DFT results

[r2SCAN meta-GGA] Na4PbO4 (110) surface in P-1: surface energy = 0.55 J/m²
[HSE06 hybrid DFT] SrZn2P2 in P-3m1: theoretical band gap Eg = 1.51 eV [lab value: band gap 1.7 eV (powder, diffuse reflectance)]